[DFT (PBE)] Nb2Se3 in #2, neutral Se_i center, 30-atom supercell, Se-rich conditions: formation enthalpy = 3.08 eV
[DFT (PBEsol)] AlGaN2(100) slab in #31, 9.4 Å slab: conduction band minimum below the vacuum level = 3.50 eV
[r2SCAN+rVV10] Ni2PdPtSi4 in #6: electronic DOS in a window of about ±0.4 eV centered on the Fermi energy = 0.283 states/eV per atom
[MACE-MPA-0 (machine-learned potential)] MgNbO6Ta(100) slab in #113, 7.1 Å slab: γ_surf = 0.88 J/m2
[DFT (PBE)] BaGa2 in #129, Zn_Ga center (site 2 of 2), 1-in-16 replacement (remark: doubtful: it includes the strain energy of another functional's geometry): energy of substitution = 0.56 eV
[PBE0@PBE] HfZrO4 (hafnium zirconate) in #4, (001) facet, 15.6 Å slab: calculated smallest direct gap = 5.174 eV
[HSE06@PBE] 1T-HfSe2 in P-3m1, sheet, 4 layers: calculated smallest direct gap = 2.328 eV; vs experiment: bulk HfSe2 (1T, P-3m1): smallest direct gap = 2.02 eV (reflectivity)
[DFT (PBEsol)] GeNi2Si(010) slab in #11, 6.7 Å slab: electronic DOS in a window of about ±0.2 eV centered on the Fermi energy = 0.424 states/eV per atom
[DFT (PBE)] alpha-pentatantalum trisilicide in #140: electronic DOS in a window of about ±0.4 eV centered on the Fermi energy = 0.355 states/eV per atom
[DFT (PBE)] Ga2N3Sc in #186, neutral V_Ga center (site 1 of 2), relative to the pure elements, supercell of 48 atoms: formation enthalpy = 6.88 eV
[EAM (force field)] L12 FeCu3 in Pm-3m (remark: not the ground state): atomic volume = 11.9 A^3/atom
[LAK] PdS4Ta2Te2 in #8 (remark: doubtful: it includes the strain energy of another functional's geometry): E_form = -0.69 eV per atom